Computed values

Task: estimate the r2SCAN result for Cd2 S3 Se1 Zn2 (space group P1, no. 1).
Answer: formation energy per atom -0.79 eV/atom

Q: What does r2SCAN give for Cl1 Fe1 Li1 O6 (space group P312, no. 149)?
A: The hole effective mass (harmonic mean over directions) is 1.497 m_e and the maximum spin magnetic moment on a single atom is 1.663 Bohr magnetons.

Task: estimate the PBEsol+D3 result for LiAgSO4 (space group I-4).
Answer: formation energy per atom -1.40 eV/atom

Task: estimate the PBEsol on HSE06 bands+SOC result for 4H-SiC (space group P63mc).
Answer: in-plane (ab) hole mobility at 300 K 128.3 cm² V⁻¹ s⁻¹, hole mobility along the c axis at 300 K 124.0 cm² V⁻¹ s⁻¹, μh (strain-plane average, 300 K) 128.3 cm² V⁻¹ s⁻¹ and hole mobility μ⊥ at 300 K (perpendicular to the strain plane) 124.0 cm² V⁻¹ s⁻¹
Experimentally, SiC (P63mc) has a hole mobility of 120 cm²/(V s) (4H, in the basal plane, 298 K), a hole mobility of 120 cm²/(V s) (4H, along c, 298 K) and a hole mobility of 115 cm²/(V s) (4H).

Task: estimate the r2SCAN result for F8 Hg1 Sb2 (space group C2/m, no. 12).
Answer: theoretical VBM–CBM gap 3.08 eV

Task: estimate the r2SCAN result for C5 Cr1 Si3 Ti1 (space group P3m1, no. 156).
Answer: average electron effective mass 0.66 m_e

Task: estimate the LDA result for B20 MnSi (space group P213) (+2.25% biaxial strain in the (001) plane, other dimensions held).
Answer: mean density of states in a window of roughly ±0.2 eV centred on EF 0.710 states/eV per atom, spin polarisation in the vicinity of the Fermi level 6.76 % and maximum spin magnetic moment on a single atom 2.033 Bohr magnetons
Measurements on unstrained MnSi (cubic B20, P213) find an ordered moment of 0.4 μB (for Mn, helimagnetic ordered state).

Q: What does r2SCAN give for Ba1 Cu4 O6 Sr1 (space group C2/m, no. 12)?
A: The theoretical VBM–CBM gap is 0.00 eV.

Q: What does r2SCAN give for Co1 Si1 Sn1 (space group P2_1/m, no. 11)?
A: The mean density of states in a window of roughly ±0.2 eV centred on EF is 0.330 states/eV per atom, the polycrystalline shear modulus in the Voigt-Reuss-Hill approximation is 42.46 GPa, the E_VRH is 113.6 GPa, the ν_VRH is 0.338, the polycrystalline longitudinal elastic wave velocity vl is 4.871 km s⁻¹ and the polycrystalline transverse sound velocity is 2.412 km s⁻¹.

Task: estimate the HSE06 result for Cu2 Eu2 In1 (space group Immm, no. 71).
Answer: mean density of states in a window of roughly ±0.2 eV centred on EF 0.442 states/eV per atom, spin polarisation in the vicinity of the Fermi level -9.80 % and maximum spin magnetic moment on a single atom 7.006 Bohr magnetons

Task: estimate the PBEsol result for Ba4AsBrCl4 (space group Cm).
Answer: mean electronic dielectric constant ε∞ 4.024 and long-wavelength index of refraction (isotropic average) 2.006

Q: What does OFR2 give for dimagnesium silicate (Mg2SiO4) (space group Cmc2_1, no. 36)?
A: The mean atomic volume is 8.7 A^3/atom.
In the lab, Mg2SiO4 (Pnma) shows a volume of 10.37 Å³/atom (diffraction).

Q: What does PBEsol give for Ba1 Si1 Te3 (space group P-1, no. 2)?
A: The mean atomic volume is 34.7 A^3/atom.

Task: estimate the r2SCAN result for La2 N3 Zr1 (space group P-3m1, no. 164).
Answer: product of resistivity and electron mean free path along the c direction 17.63 10⁻¹⁶ Ω m²

Q: What does PBEsol give for Bi1 Ru1 Ta1 (space group F-43m, no. 216) (remark: doubtful)?
A: The mean electronic dielectric constant ε∞ is 22.14, the average κL at 300 K is 12.89 W/mK, the direction-averaged lattice contribution to the thermal conductivity at 300 K with every element isotopically pure is 12.97 W/mK and the long-wavelength index of refraction (isotropic average) is 4.705.

Q: What does PBEsol give for Cu1 Ga3 P2 Te2 (space group P-4m2, no. 115)?
A: The polycrystalline shear modulus in the Voigt-Reuss-Hill approximation is 35.68 GPa, the E_VRH is 91.33 GPa, the second-order elastic constant C11 is 124.2 GPa, the second-order elastic constant C12 is 30.08 GPa and the second-order elastic constant C13 is 52.62 GPa.

Task: estimate the PBEsol result for Zr4InGa (space group C2/m).
Answer: Debye characteristic temperature from elastic data 320.1 K

Q: What does PBEsol give for Ca1 Mn1 O6 Si2 (space group R-3, no. 148) (remark: doubtful)?
A: The hole effective mass (harmonic mean over directions) is 4.635 m_e.

Task: estimate the HSE06 result for SrCaBiSbO6 (space group R3) (remark: doubtful: it includes the strain energy of another functional's geometry).
Answer: mixing enthalpy with respect to R3 Ca2BiSbO6 and R3 Sr2BiSbO6 12.52 meV/atom

Q: What does HSE06+D3 give for Cl1 I2 Y1 (space group C2/m, no. 12)?
A: The mean atomic volume is 42.2 A^3/atom.

Task: estimate the TASK result for zinc-blende gallium(III) nitride (space group F-43m, no. 216) (+1.2% biaxial strain in the (110) plane).
Answer: theoretical VBM–CBM gap 2.59 eV
Experimentally, unstrained GaN (zincblende, F-43m) has a band gap of 3.3 eV (0 K).

Q: What does r2SCAN give for C4 Si1 Ti2 V1 (space group P3m1, no. 156)?
A: The wavenumber of the lowest-lying optical phonon at the Brillouin zone centre (negative if imaginary) is 96.14 cm⁻¹.

Task: estimate the PBEsol result for Ag1 Al1 Cd2 Te4 (space group I-42m, no. 121).
Answer: hole effective mass (harmonic mean over directions) 0.226 m_e, polycrystalline shear modulus in the Voigt-Reuss-Hill approximation 15.56 GPa, E_VRH 41.90 GPa, second-order elastic constant C11 58.89 GPa and second-order elastic constant C12 38.60 GPa

Task: estimate the PBEsol result for LiC2HO2 (space group P-1, no. 2) (+3% uniaxial strain along [100], other dimensions held) (remark: without LO-TO splitting).
Answer: maximum zone-center phonon frequency (no LO-TO splitting) 3084 cm⁻¹